When triclinic Rb3NaNb4P8O32 (#1) is calculated with hybrid DFT (HSE06), the volume is 16 Å³/atom. We ran HSE06+D3 on sulvanite-type copper niobium sulfide and found that its volume is 20 Å³/atom. Experimentally, it has a volume of 20.80 Å³/atom (294 K, diffraction). We ran r2SCAN+rVV10 on rhombohedral AgK (#166) and found that its volume is 41 Å³/atom. We ran DFT (r2SCAN) on Nb9Mn2Ge8 (Pnma) and found that its volume is 16 Å³/atom. Measurements on it find a volume of 16.22 Å³/atom (diffraction). We ran r2SCAN+rVV10 on AlB2-type MgB2 (P6/mmm) and found that its volume is 10 Å³/atom. Measurements on it find a volume of 9.68 Å³/atom (diffraction). We ran hybrid DFT (HSE06) on monoclinic W2CuYO8 (#13) and found that its volume is 12 Å³/atom. When W2CuYO8 (P2/c) is measured, the volume is 12.21 Å³/atom (diffraction). When Al3BC3 (P63/mmc) is calculated with DFT (r2SCAN), the volume is 11 Å³/atom. When Zr5O2N (C2/c) is calculated with DFT (r2SCAN), the volume is 15 Å³/atom. When Pb15YbSe16 (Im-3m) (no spin) is calculated with r2SCAN+rVV10, the volume is 29 Å³/atom. We ran HSEsol on tetragonal Cd23HgMg8Se32 (#111) and found that its volume is 28 Å³/atom. When hexagonal InKSb (#194) (spin-paired calculation) is calculated with r2SCAN+rVV10, the volume is 36 Å³/atom. We ran DFT (r2SCAN) on Mg2ZrO4 (Imma) and found that its volume is 12 Å³/atom.